DFT results

compound & space group & system & theory & remark & result & lab value \\
\hline
CdHg4Se3Te2 & Imm2 & -0.8% biaxial strain in the (001) plane & B3PW91 & - & computed VBM–CBM gap 0.2 eV & - \\
Rb2PoBr6 & I4/m & - & optB86b-vdW & - & V/N 35 Å^3/atom & - \\
Ag2HgGeS3Te & Cm & +1.5% biaxial strain in the (001) plane & revTPSS & doubtful: the gap is so narrow that the bands may be crossed or inverted & computed direct band gap 0.085 eV & - \\
KFePb2O6 & R3 & - & GGA-PBEsol & not the ground state & softest optical mode frequency at q = 0 (negative if unstable) 78.43 cm^-1 & - \\
MgTaPt2 & P4/mmm & - & GGA-PBEsol & - & C13 127.9 GPa; C33 248.1 GPa; C44 118.1 GPa; directionally averaged bare plasma frequency 5.770 eV; intraband plasma frequency ω_p (E ∥ ab) 5.599 eV; c-axis unscreened plasma energy 6.098 eV & - \\
fcc Ca & Fm-3m & - & OFR2 & - & V/N 41 Å^3/atom & volume = 43.63 Å³/atom (299 K, diffraction) \\
TiW & Fd-3m & - & PET-OMAD-S (machine-learned potential) & - & softest optical mode frequency at q = 0 (negative if unstable) 141.3 cm^-1 & - \\
MgFe2O3 & C2/m & at 4.5 GPa & r²SCAN & not the ground state & magnetization M 0.0 Bohr magnetons per atom & - \\